Computed values

1. V₃SnN (Pm3̄m, No. 221): HSE12s bulk modulus K 226 GPa
2. Ca₂AgInTe₄ (I4̄2m, No. 121): r2SCAN+D4 conduction-band effective mass 0.22 m_0
3. BaSnTeO₆ (P6̄c2, No. 188): DFT (PBEsol) ε(0) 9.5
4. GaAl3As2PSb (Pm), +1% biaxial strain in the (001) plane, other dimensions held: M11 theoretical lowest direct bandgap 4.926 eV
5. ZnCuAg4 (C2/m): hybrid DFT (HSE06) frequency of the lowest Γ-point optical mode (negative values denote imaginary frequencies) 55.82 cm-1
6. KRb₃In₄Pb₂Sn₂ (I4mm, No. 107): DFT (PBEsol) highest zone-center phonon frequency of the computed cell 135.3 cm-1, enthalpy of mixing ΔH_mix from the P4mm end members Rb₂In₂PbSn and K₂In₂PbSn 1.009 meV atom⁻¹
7. davemaoite (CaSiO₃) (Pm3̄m, No. 221), +1% uniaxial deformation along [001]: DFT (PBEsol) (remark: without LO-TO splitting) highest phonon wavenumber at q = 0 (without LO–TO splitting) 744 cm-1
8. orthorhombic SrPbO3 (Pnma): SevenNet-0 (machine-learned potential) atomic volume 15.4 A^3/atom; vs experiment: volume = 14.54 Å³/atom (diffraction)
9. MgAs₂ (I4₁22, No. 98): PBEsol+D3 elastic stiffness coefficient c13 34.61 GPa, elastic stiffness coefficient c33 91.35 GPa, elastic stiffness coefficient c44 25.11 GPa, polycrystalline Poisson's ratio ν (Hill average) 0.344
10. Cs₂LiSb (F4̄3m, No. 216): MACE-MPA-0 (machine-learned potential) atomic volume 39.4 A^3/atom
11. CrMn2Ni (Fm-3m): WC (remark: doubtful) theoretical Eg 0.00 eV
12. Al₄AsSbBi₂ (P2/m, No. 10), under 1 GPa: DFT (PBEsol) (remark: without LO-TO splitting) highest phonon wavenumber at q = 0 (without LO–TO splitting) 275 cm-1
13. CsRbCl₂ (P4/mmm, No. 123): DFT (r2SCAN) theoretical lowest direct bandgap 5.896 eV
14. K₄Au₄SeS₃ (Pm, No. 6): DFT (r2SCAN) ε∞ (isotropic average) 3.997, direction-averaged n(0) 1.999
15. half-Heusler MnCoTe, +3% uniaxial deformation along [111]: PET-OMat-S (machine-learned potential) frequency of the lowest Γ-point optical mode (negative values denote imaginary frequencies) 167.5 cm-1
16. CaPtFeSi₂ (I4̄m2, No. 119): DFT (r2SCAN) atomic volume 16.1 A^3/atom